scrutinyite-type SnO₂, -4.5% (100) biaxial strain by SCAN => atomic volume 11.4 Å³/atom; vs observed: unstrained SnO2 (P42/mnm): volume 11.92 Å³/atom (diffraction)
Pb₃ZnSTe₃ [R3m, No. 160] by DFT (LDA) (remark: doubtful: it includes the strain energy of another functional's geometry) => enthalpy of formation -0.18 eV atom⁻¹